Calculated properties

Calculations on Pb4Fe6O13 (Fmm2, No. 42) with PBE+U yield a formation energy of -1.56 eV per atom. Calculations on SnC (P63mc) with PET-OMAD-S (machine-learned potential) yield an average volume per atom of 15.9 Å³ per atom. With GFN1-xTB (tight binding), we obtain for ordered Ge0.375Si0.625 (Pm, No. 6) (-2.4% axial strain in the [100] direction) a strain energy of 4.736 meV/atom and an axial stress under uniaxial loading (tensile positive) of -2.748 GPa. Calculations on Pt4Co2Ge3 (Amm2, No. 38) with GGA-PBE yield a density of 14.10 g/cm^3, a mean NN distance of 2.442 Å, a lattice parameter a of 3.671 Å, a lattice parameter b of 10.91 Å, a unit cell dimension c of 6.563 Å and a Co-site bond length averaged over the 4 nearest neighbours of 2.418 Å. With GGA-PBEsol, we obtain for Ni4FePt3 (I4/mmm, No. 139) a lattice parameter a of 5.281 Å, a unit cell dimension c of 7.146 Å, a density of 14.60 g/cm^3 and a mean NN distance of 2.584 Å. Calculations on a 2D sheet of vanadium disulfide (lattice parameters set to TaS2 values) with WC yield a max. atomic spin moment ms of 0.929 μ_B. Calculations on AgAu2 (Cmcm, No. 63) with PET-OMat-S (machine-learned potential) yield an average volume per atom of 17.9 Å³ per atom. Calculations on ordered Si0.5Sn0.5 (Fm-3m, No. 225) with PET-OMAD-S (machine-learned potential) yield an average volume per atom of 21.7 Å³ per atom. Calculations on a sheet of In2Ga2SSe3 with PET-OMAD-S (machine-learned potential) yield a formation energy of -0.51 eV per atom. With HSE, we obtain for LaYGa2O6 (R32, No. 155) a calculated band gap of 5.22 eV. Experiment gives MoO3 (Pnma) a formation enthalpy of -180.3 kcal/mol (orthorhombic MoO3 type, 298 K). With GGA-PBEsol, we obtain for molybdite (molybdenum trioxide) (remark: doubtful: it includes the strain energy of another functional's geometry) a formation energy of -1.94 eV per atom. In experiments on InN (P63mc), the volume is 15.39 Å³/atom (diffraction). Calculations on cubic indium nitride with AM05 yield an average volume per atom of 15.5 Å³ per atom. Calculations on Zn10SSe8Te (Cm) (-3% biaxial strain in the (001) plane) with TPSS (remark: doubtful) yield a directional harmonic mean hole mass ⟨1/mh*⟩⁻¹ of 0.313 m_0. Calculations on HfPtS2Se2 (P2/m, No. 10) with PBE+D3(BJ) yield an average volume per atom of 21.4 Å³ per atom. With r²SCAN, we obtain for ordered Hf0.25Zr0.5Ti0.25O2 (Cmm2, No. 35) (-3% (001) biaxial strain) a directional harmonic mean hole mass ⟨1/mh*⟩⁻¹ of 1.924 m_0, a strain energy of 27.53 meV/atom and an average in-plane normal stress (+ tensile, − compressive) of -12.11 GPa. Calculations on ZrTiV2O8 (Imm2) with DFT-LDA yield a magnetization M of 0.17 μ_B/atom. With GW (G0W0@PBEsol), we obtain for InGa2BN4 (P3m1, No. 156) (at a pressure of 8 GPa) a calculated band gap of 1.92 eV. With PBE+D3(BJ), we obtain for Al2S2Se (P-3m1, No. 164) a lowest optical-branch frequency at the BZ center (negative for an imaginary mode) of -111.5 cm^-1. Calculations on CaCoF4 (Cmmm, No. 65) with PBEsol+U yield an average volume per atom of 13.4 Å³ per atom. With GGA-PBE, we obtain for Co2Pt3PdNi2 (Pmm2, No. 25) (-2% (100) biaxial strain) a distance from Pd to its farthest first-shell neighbor of 2.740 Å and a strain component in the direction normal to (100) of 2.412 %. With TPSS, we obtain for L12 Cu3Ag (Pm-3m) (remark: doubtful) an average band velocity magnitude at EF of 8.716 10⁵ m/s. Calculations on 1T-nickel ditelluride (+2% (0001) biaxial strain) with DFT-LDA yield a DOS within ~0.2 eV of EF of 0.525 states/eV per atom, an average band velocity magnitude at EF of 6.028 10⁵ m/s, a strain energy of 7.910 meV/atom and an average in-plane normal stress (+ tensile, − compressive) of 2.804 GPa. Calculations on Cs2GdAu7 (Cmcm, No. 63) with PBE+U yield a magnetization M of 0.72 μ_B/atom. Calculations on LuPrSn6 (P4/mmm) with SevenNet-0 (machine-learned potential) yield a Voigt–Reuss–Hill shear modulus of 5.64 GPa, an E_Hill of 16.35 GPa, an elastic modulus C11 of 57.71 GPa, an elastic modulus C12 of 56.80 GPa, an elastic modulus C13 of 51.32 GPa and an elastic modulus C33 of 63.00 GPa. With SCAN, we obtain for Hf2Nb2VC5 (R3m, No. 160) (at a pressure of 4.5 GPa) a DOS within ~0.2 eV of EF of 0.315 states/eV per atom. With DFT-LDA, we obtain for HfZr2MoN4 (Pmm2, No. 25) an average volume per atom of 11.0 Å³ per atom. With rVV10, we obtain for Ge2SbScTe5 (P3m1, No. 156) (lattice parameters set to Ge2SbAlTe5 values) a mean NN distance of 2.947 Å and a Sc-site bond length averaged over the 6 nearest neighbours of 2.965 Å. Calculations on Ba2SnTiO6 (P4/mmm) (at 6 GPa) with r²SCAN yield an average volume per atom of 13.0 Å³ per atom. With PET-OMat-S (machine-learned potential), we obtain for ordered ZnS0.25Se0.5Te0.25 (Aem2, No. 39) a Voigt–Reuss–Hill shear modulus of 26.75 GPa, an E_Hill of 68.86 GPa, a frequency of the highest optical mode at Γ in the computed cell of 271.3 cm^-1 and an energy relative to the I-4 ordering of 1.107 meV/atom. Calculations on ordered W0.75Mo0.25O3 (Pmm2, No. 25) (+0.8% axial strain in the [010] direction) with PBE0@PBE yield a calculated band gap of 2.60 eV. With WC, we obtain for W3GeSi5 (Imm2, No. 44) (-0.8% (001) biaxial strain) (remark: doubtful) a DOS within ~0.2 eV of EF of 0.111 states/eV per atom. Calculations on Th3Si2 (P4/mbm, No. 127) (+1% (100) biaxial strain) with r²SCAN+SOC yield a DOS within ~0.2 eV of EF of 0.795 states/eV per atom.